DFT results

OFR2 gives Pb3Bi2S6 in Cmcm a formation energy of -0.52 eV/atom.

When Sn2Pd (I41/acd) is measured, the formation enthalpy is -150 kJ/mol (at 300 K, by direct drop calorimetry). optB88-vdW predicts that α-Sn2Pd has a formation energy of -0.36 eV/atom.

Measurements on Zn2SiO4 (R-3) find a formation enthalpy of -1643.1 kJ/mol (298 K). optB86b-vdW predicts that Zn2SiO4 in R-3 has a formation energy of -2.15 eV/atom.

In experiments on AlN (P63mc), the formation enthalpy is -318.4 kJ/mol (wurtzite, 300 K). optB88-vdW gives wurtzite AlN in #186 a formation energy of -1.67 eV/atom.

In experiments on SrWO4 (I41/a), the formation enthalpy is -1639 kJ/mol (298 K, Barin's thermochemical tables). r2SCAN+D3 predicts that scheelite SrWO4 in I41/a has a formation energy of -2.91 eV/atom.

In experiments on Ir2S3 (Pbcn), the formation enthalpy is -234 kJ/mol. optB88-vdW gives Ir2S3 in Pbcn a formation energy of -0.44 eV/atom.

r2SCAN+rVV10 gives zircon-type VNdO4 a formation energy of -3.29 eV/atom.

In experiments on CaTe (Fm-3m), the formation enthalpy is -63 kcal/mol. rVV10 gives NaCl-type CaTe a formation energy of -1.67 eV/atom.